Computed values

[PBE] Si2N2O (Cmc21), -0.5% biaxial strain in the (001) plane: hole mass (harmonic mean over directions) = 2.552 m_e, energy relative to the unstrained cell = 0.682 meV/atom, mean in-plane stress, positive in tension = -1.667 GPa
[PBE] Al₂In₃P₂Sb₃ (Imm2, No. 44) (remark: doubtful: the gap is so narrow that the bands may be inverted): hole mass (harmonic mean over directions) = 0.062 m_e
[PBEsol] chalcopyrite beryllium silicon nitride, +1.6% uniaxial strain along [001], other dimensions held: hole mass (harmonic mean over directions) = 0.842 m_e, energy relative to the unstrained cell = 2.569 meV/atom, uniaxial stress, positive in tension = 6.384 GPa
[r2SCAN+D4] GaAl₃P₄ (P4̄3m, No. 215), -1.6% biaxial strain in the (111) plane: hole mass (harmonic mean over directions) = 0.337 m_e
[GFN1-xTB (tight binding)] MoW₂S₆ (Cm, No. 8), +2.4% biaxial strain in the (001) plane: hole mass (harmonic mean over directions) = 0.755 m_e, energy relative to the unstrained cell = 7.704 meV/atom, mean in-plane stress, positive in tension = 2.802 GPa
[PBEsol] β-chromium phosphate, +3% biaxial strain in the (001) plane, other dimensions held (remark: not the ground state): hole mass (harmonic mean over directions) = 2.211 m_e, largest spin moment on one atom = 2.809 μB, energy relative to the unstrained cell = 18.70 meV/atom, mean in-plane stress, positive in tension = 9.793 GPa; vs experimental value: unstrained CrPO4 (Cmcm): ordered moment = 2.55 μB (for Cr, 5 K, powder neutron diffraction)
[r2SCAN] calcium fluoride (Pnma, No. 62), -2% uniaxial strain along [010] (remark: doubtful): hole mass (harmonic mean over directions) = 2.297 m_e
[GFN1-xTB (tight binding)] SnTi₃O₈ (C2/m, No. 12), -1.2% biaxial strain in the (001) plane: hole mass (harmonic mean over directions) = 0.871 m_e, energy relative to the unstrained cell = 1.794 meV/atom, mean in-plane stress, positive in tension = -2.687 GPa
[PBEsol] Ga₂InAlO₆ (P3̄m1, No. 164): hole mass (harmonic mean over directions) = 1.636 m_e
[PBE] W₄S₇Se (Cm, No. 8): hole mass (harmonic mean over directions) = 0.649 m_e
[rev-vdW-DF2] Sn₂Ge₂SSe₃ (Pm, No. 6), +2.4% biaxial strain in the (001) plane, other dimensions held: hole mass (harmonic mean over directions) = 0.287 m_e, energy relative to the unstrained cell = 6.915 meV/atom, mean in-plane stress, positive in tension = 1.831 GPa
[PBEsol] Y₂MgGeO₆ (P4/mmm, No. 123): hole mass (harmonic mean over directions) = 0.862 m_e
[PBE+D3(BJ)] GaIn₃Se₄ (P3m1, No. 156), +0.75% uniaxial strain along [1-100] (remark: doubtful: the gap is so narrow that the bands may be inverted): hole mass (harmonic mean over directions) = 0.107 m_e
[PBEsol] Hf₂SnCaO₆ (P4/mmm, No. 123) (remark: doubtful): hole mass (harmonic mean over directions) = 1.517 m_e
[r2SCAN] SnZnPbSe₄ (I4̄, No. 82): hole mass (harmonic mean over directions) = 1.322 m_e
[PBE] CdBeSi₂P₄ (I4̄, No. 82), at 4 GPa: hole mass (harmonic mean over directions) = 0.314 m_e
[r2SCAN] SnZrBa₂O₆ (Fm3̄m, No. 225) (remark: doubtful): hole mass (harmonic mean over directions) = 1.230 m_e
[r2SCAN] TiZrSn₂O₆ (Fm3̄m, No. 225): hole mass (harmonic mean over directions) = 0.394 m_e
[PBE] AlBAs₂ (R3m, No. 160), +2.4% uniaxial strain along [1-100] (remark: doubtful: the gap is so narrow that the bands may be inverted): hole mass (harmonic mean over directions) = 0.175 m_e
[AM05] SnGeSi₁₀ (Cm, No. 8): hole mass (harmonic mean over directions) = 0.199 m_e
[GLLB-SC] Zn₃S₂Se (I4̄m2, No. 119), -0.5% biaxial strain in the (001) plane: hole mass (harmonic mean over directions) = 0.378 m_e
[LAK] SnTi₂Pb₃O₉ (Pm, No. 6), +1.5% biaxial strain in the (001) plane: hole mass (harmonic mean over directions) = 0.696 m_e, energy relative to the unstrained cell = 3.774 meV/atom, mean in-plane stress, positive in tension = 3.083 GPa
[GFN1-xTB (tight binding)] Mo₃S₅Te, atomically thin sheet: hole mass (harmonic mean over directions) = 1.531 m_e
[PBE] ZrSSe, atomically thin sheet: hole mass (harmonic mean over directions) = 0.201 m_e
[r2SCAN+D3(BJ)] Zn₂HgCdS₄ (P3m1, No. 156), at 6 GPa: hole mass (harmonic mean over directions) = 0.426 m_e
[PBE] GaB₂P₃ (I4̄m2, No. 119): hole mass (harmonic mean over directions) = 0.261 m_e
[revPBE] NbTaAg₂O₆ (Amm2, No. 38) (remark: doubtful): hole mass (harmonic mean over directions) = 2.050 m_e
[PBEsol] La2PbSnO6 (R-3): hole mass (harmonic mean over directions) = 1.737 m_e, shear modulus (Hill average) = 41.17 GPa, Young's modulus (Hill average) = 107.7 GPa, elastic constant C11 = 199.9 GPa, elastic constant C12 = 104.9 GPa
[LDA] Sn₂GeSiO₈ (Cmmm, No. 65): hole mass (harmonic mean over directions) = 1.375 m_e
[r2SCAN] InYSr₂Se₅ (Cmc2₁, No. 36): hole mass (harmonic mean over directions) = 0.611 m_e
[PBEsol] LiAgSb₂F₁₂ (R3̄m, No. 166) (remark: doubtful): hole mass (harmonic mean over directions) = 4.828 m_e
[PBEsol] Al₆GaPAs₆ (Cm, No. 8): hole mass (harmonic mean over directions) = 0.232 m_e